| compound | symmetry | case | expt. | theory | average volume per atom [Å³/atom] |
|---|---|---|---|---|---|
| hexagonal CdGeAs4P2 | P-6m2, #187 | 12 GPa | - | PBE+D3(BJ) | 17 |
| half-Heusler MnPdSb | F-43m, #216 | - | volume 20.16 Å³/atom (diffraction) | DFT-PBEsol | 19 |
| K2NaMnF6 | I4/mmm | +2.4% biaxial strain in the (001) plane | - | MACE-MPA-0 (machine-learned potential) | 16 |
| InS | P63/mmc | - | InS (Pnnm): volume 23.29 Å³/atom (diffraction) | PBE+D3(BJ) | 26 |
| Ga4AsSb3 | Fmm2 | Amm2 order with 50% unlike pairs | - | DFT-r2SCAN | 27 |
| delafossite AuAlO2 | R-3m, #166 | - | - | DFT-r2SCAN | 11 |
| shandite-type Ni3Sn2S2 | R-3m | +1% biaxial strain in the (11-20) plane | unstrained Ni3Sn2S2 (R-3m): volume 16.19 Å³/atom (diffraction) | DFT-PBEsol | 16 |
| Y4InN5 | Immm | - | - | PET-OMat-S (machine-learned potential) | 14 |